Computed values

With PET-MAD-S 1.6 (machine-learned potential), we obtain for ordered Si0.5Ge0.5 (Pmma) a Debye temperature from elastic constants of 416.6 K.
Calculations on La3CeCu2O8 (Amm2) with r2SCAN yield a spin polarization near EF of 35.21 % and a highest spin magnetic moment among all atomic sites of 0.178 μ_B.
With TASK, we obtain for LaCdPSe (R-3m) a computed Eg of 1.5 eV.
Calculations on Ba3ScO (Pm-3m) with HSE06 yield a V/N of 36 Å³ per atom.
With PBEsol, we obtain for InSeF (C2/m) a computed Eg of 0.9 eV.
Calculations on Ru6Al5Si (Cmmm) with r2SCAN yield a lowest optical phonon frequency at Γ (imaginary shown as negative) of 125.6 cm⁻¹.
With r2SCAN, we obtain for Ba3Pb2Si2 (Immm) (on the lattice of Ba3Ge2Si2) a density of electronic states g(E) within roughly 0.2 eV on either side of the Fermi level of 0.572 states/eV per atom.
Calculations on C17H22B10 (P-1) (at 1 GPa) with TASK (remark: doubtful) yield an electron effective mass of 4.96 m_0.
Calculations on Na2LiRhH6 (P-3m1) with PBEsol (remark: doubtful) yield a unit-cell edge length c of 4.940 angstrom.
Calculations on tin monosulfide (SnS) (P-6m2) with PET-OMat-S (machine-learned potential) yield a V/N of 25 Å³ per atom. Experiment gives SnS (Pnma) a volume of 24.31 Å³/atom (diffraction).
Calculations on C8O4Te2 (Pnnm) with DSH yield a computed smallest valence-to-conduction band gap at the same k-point of 2.698 eV.
With vdW-DF-C09, we obtain for PdCuAuIn (Pmmm) (at 4.5 GPa) a density of electronic states g(E) within roughly 0.2 eV on either side of the Fermi level of 0.369 states/eV per atom and an average Fermi velocity of 7.610 10⁵ m/s.
With PBEsol, we obtain for La3Rh2ZnGa2 (Ima2) a V/N of 22 Å³ per atom.
Calculations on Al4Co5 (I4/mmm) with HSE06 yield a computed Eg of 0.0 eV.
With LDA (VWN), we obtain for TaPtSSe3 (P3m1) a density of electronic states g(E) within roughly 0.2 eV on either side of the Fermi level of 0.388 states/eV per atom.
Calculations on C3H12AlN (R3m) with HSE06 yield a computed Eg of 6.7 eV.
With PBEsol, we obtain for HgAl4P4Te (R3m) a density of electronic states g(E) within roughly 0.2 eV on either side of the Fermi level of 0.074 states/eV per atom.
With PBEsol, we obtain for chalcopyrite ZnSiP2 (I-42d) (+0.8% biaxial strain in the (001) plane) an electron effective mass of 0.35 m_0. Experimentally, unstrained ZnSiP2 (I-42d) has an electron mass of 0.11 m_e (300 K, Hall effect).
With rVV10, we obtain for Hf4MoS8Te2 (P3m1) a V/N of 23 Å³ per atom.
Calculations on Ca2Pt2In (C2/c) (+1% biaxial strain in the (100) plane) with PBEsol yield a density of electronic states g(E) within roughly 0.2 eV on either side of the Fermi level of 0.354 states/eV per atom, an E_strained − E_unstrained of 1.532 meV/atom and an average in-plane stress (tensile positive) of 1.093 GPa.
Calculations on SnVS3Se (Pm) with rVV10 yield a lowest optical phonon frequency at Γ (imaginary shown as negative) of -101.0 cm⁻¹.
Calculations on beryllium sulfide (BeS) (P42/mnm) with HSE06 yield a length of lattice vector a of 5.890 angstrom, a unit-cell edge length c of 3.446 angstrom, a D_calc of 2.282 g/cm^3 and an avg. NN distance rNN of 2.081 angstrom. As measured, BeS (cubic, F-43m) has a density of 2.36 g/cm³ (298 K).
With r2SCAN, we obtain for TaNb2SiGe (Pmc21) a V/N of 16 Å³ per atom.
With SCAN+rVV10, we obtain for LaFBr2 (R3m) (on the lattice of LaFI2) a harmonic mean of the directional hole effective masses of 2.219 m_0.